r2SCAN+U run on NiAlO2 (C222) finished: formation energy from the elements = -2.03 eV atom⁻¹
r²SCAN run on cubic AgCo3Ru4O12(310) surface (Im-3) finished: surface energy = 1.60 J m-2
r2SCAN+rVV10 run on trigonal Ag2PtMoTe6 (P3) finished: density ρ = 8.18 g/cm3, energy relative to competing phases = 47 meV atom⁻¹, cohesive energy per atom = 3.55 eV atom⁻¹, D(EF) = 0.26 per eV per atom
r²SCAN run on Fe2AlB2 (I41/amd) finished: calculated VBM–CBM gap = 0.00 eV [expt.: Fe2AlB2 (Cmmm): band gap = 0 eV (metallic, no gap)]